First-principles data

Calculations on Nb₅N₆ (P6₃/mcm, #193) (under biaxial strain of +1.5% in the (11-20) plane) with LDA yield an average volume per atom of 10.9 A^3/atom. Experimentally, unstrained Nb5N6 (P63/mcm) has a volume of 11.02 Å³/atom (diffraction).
With rev-vdW-DF2, we obtain for ZnSnCd₂O₄ (I4mm, #107) (with the lattice vectors of ZnSnGe₂O₄) a density of states within about 0.2 eV of the Fermi energy of 0.211 states/eV per atom.
With PBE, we obtain for Pb₃Sn₂S₂Se₃ (R3m, #160) a lowest zone-center optical phonon frequency (negative if imaginary) of 24.03 cm^-1.
With r2SCAN+rVV10, we obtain for RuCrCN (P6₃mc, #186) (external pressure of 7.5 GPa) an average volume per atom of 8.9 A^3/atom.
Calculations on K₄ZnAs₂ (R-3m, #166) with LAK yield a calculated minimum direct band gap of 1.310 eV.
Calculations on BiIn₃O₆ (R3, #146) with PBE yield a calculated band gap of 1.75 eV.
Calculations on a freestanding sheet of gallium monoselenide (GaSe) with HSE06@PBE yield a calculated band gap of 2.60 eV.
With LAK, we obtain for chromic oxide (Cr₂O₃) (R-3c, #167) a calculated minimum direct band gap of 2.875 eV. As measured, Cr2O3 (corundum, R-3c) has a smallest direct gap of 3.2 eV (film, 300 K, UV-Vis-IR absorption).
Calculations on ordered Ge₀.₇₅Si₀.₂₅O₂ (Cmmm, #65) (under biaxial strain of +1% in the (001) plane) with r2SCAN yield an average volume per atom of 9.1 A^3/atom.
With LDA, we obtain for CsCl-type LiHg (Pm-3m) a density of states within about 0.2 eV of the Fermi energy of 0.279 states/eV per atom and an average Fermi velocity of 12.25 10⁵ m/s.
Calculations on CdI2-type iron dibromide (-0.5% strain applied along the [11-20] axis) with rev-vdW-DF2 yield a density of states within about 0.2 eV of the Fermi energy of 0.934 states/eV per atom, an average Fermi velocity of 1.238 10⁵ m/s, a spin polarization near the Fermi level of -100 %, a highest spin moment of any atom of 3.450 μ_B, a ΔE vs. the undeformed cell of 0.110 meV atom⁻¹ and a uniaxial stress (+ tensile, − compressive) of -0.293 GPa. In the lab, unstrained FeBr2 (CdI2-type, P-3m1) shows an ordered moment of 4.4 μB (for Fe).
Calculations on FePtCo (Imm2) with PBE yield an average volume per atom of 13.1 A^3/atom.
Calculations on ordered SnS₀.₆Se₁.₄ (P3m1, #156) (under biaxial strain of -3% in the (0001) plane) with rev-vdW-DF2 yield an average volume per atom of 24.5 A^3/atom.
Calculations on MgCdZnO₃ (P-3m1, #164) (P-3m1 configuration, 33% heteroatomic pairs) with PBEsol yield a D_calc of 6.480 g/cm3, a mean nearest-neighbour distance of 2.166 Å, a unit cell dimension a of 3.099 Å and a c lattice constant of 15.41 Å.
With MACE-MPA-0 (machine-learned potential), we obtain for Ba3Ru2O7 (I4/mmm) a polycrystalline shear modulus in the Voigt-Reuss-Hill approximation of 46.91 GPa, a polycrystalline Young's modulus (Hill) of 123.5 GPa, an elastic modulus C11 of 157.5 GPa, an elastic modulus C12 of 80.04 GPa, an elastic modulus C13 of 87.17 GPa and an elastic modulus C33 of 186.8 GPa.
Calculations on ordered In₀.₅Ga₀.₅N (P-4m2, #115) with PET-MAD-S 1.6 (machine-learned potential) yield an average volume per atom of 13.4 A^3/atom.
Calculations on LaHo3N4 (Pm-3m) with r2SCAN yield a net magnetic moment μ of 1.50 μB/atom.
Calculations on HfWN2 (P-6) (-0.75% biaxial strain in the (0001) plane) with PBE yield a density of states within about 0.4 eV of the Fermi energy of 0.156 states/eV per atom, a ΔE vs. the undeformed cell of 2.577 meV atom⁻¹ and a mean biaxial stress (tension positive) of -4.671 GPa.
With PBE, we obtain for monoclinic tungstic oxide (P2₁/c, #14) (remark: doubtful: the cell's symmetry or starting geometry may have kept it from a lower structure) a hole effective mass (harmonic mean over directions) of 1.650 m_0.
With PBE, we obtain for RbLaZr₂O₆ (Amm2, #38) (+2.4% biaxial strain parallel to (001), zero out-of-plane strain) a mean nearest-neighbour distance of 2.216 Å, a shortest Zr–neighbor distance in the first coordination shell of 2.080 Å and a maximum first-shell Zr–neighbour separation r_max of 2.200 Å.
With MACE-MPA-0 (machine-learned potential), we obtain for hexagonal magnesium diboride a bulk elastic modulus of 160 GPa. Experimentally, it has a bulk modulus of 151 GPa.
With PBE+D3(BJ), we obtain for CdI2-type magnesium dibromide (P-3m1, #164) (+1% biaxial strain parallel to (0001), zero out-of-plane strain) a calculated minimum direct band gap of 4.262 eV. Experimentally, unstrained MgBr2 (P-3m1) has a band gap of 8.2 eV.
With LDA, we obtain for elemental sulfur (S) (P3₁21, #152) (remark: doubtful: it relaxed to a cell whose proportions differ from the given one's by over 8%) a lowest zone-center optical phonon frequency (negative if imaginary) of 177.1 cm^-1.
With PET-OMat-S (machine-learned potential), we obtain for vanadium(III) nitride (VN) (P6₃/mmc, #194) (under biaxial strain of -1% in the (0001) plane) a ΔE vs. the undeformed cell of 3.312 meV atom⁻¹ and a mean biaxial stress (tension positive) of -6.238 GPa.